Computed values

PET-OMAD-S (machine-learned potential) run on Mg3PSb [Pmm2] finished: V/N = 25.0 Å³ per atom
MACE-MPA-0 (machine-learned potential) run on Ru2FeSn [Fm-3m] finished: V/N = 15.2 Å³ per atom; vs lab value: volume = 14.91 Å³/atom (diffraction)
GGA-PBEsol run on ordered Ga0.75Al0.25As0.75P0.25 [Pm] finished: V/N = 22.1 Å³ per atom
GGA-PBE run on SrAu2 [P6/mmm], -1.5% biaxial strain in the (0001) plane finished: V/N = 26.0 Å³ per atom; vs lab value: unstrained SrAu2 (Imma): volume = 24.15 Å³/atom (diffraction)
GGA-PBEsol run on wurtzite InN [P63mc] finished: V/N = 15.5 Å³ per atom; vs lab value: volume = 15.39 Å³/atom (diffraction)
LDA run on ordered ZrGe0.5Si0.5O4 [P-4m2] finished: V/N = 24.1 Å³ per atom
GGA-PBEsol run on MoWTiTa [Pmmn], +1.5% uniaxial strain along [100] finished: V/N = 16.1 Å³ per atom
r²SCAN run on CsCl-type AlNi, at 2.5 GPa finished: V/N = 11.6 Å³ per atom; vs lab value: AlNi (Pm-3m) at ambient pressure: volume = 11.96 Å³/atom (diffraction)
PET-MAD-S 1.6 (machine-learned potential) run on Nb2TaP3 [Cm] finished: V/N = 15.9 Å³ per atom
GGA-PBEsol run on AlAg2Mg [Fm-3m] finished: V/N = 16.6 Å³ per atom
PBE+D3(BJ) run on VWAs2Cl2 [P-6m2], at 6 GPa finished: V/N = 16.1 Å³ per atom
CHGNet 0.3.0 (machine-learned potential) run on 2H-SiC [P63mc], -1.5% biaxial strain in the (10-10) plane finished: V/N = 10.4 Å³ per atom; vs lab value: unstrained SiC (P63mc): volume = 10.34 Å³/atom (diffraction)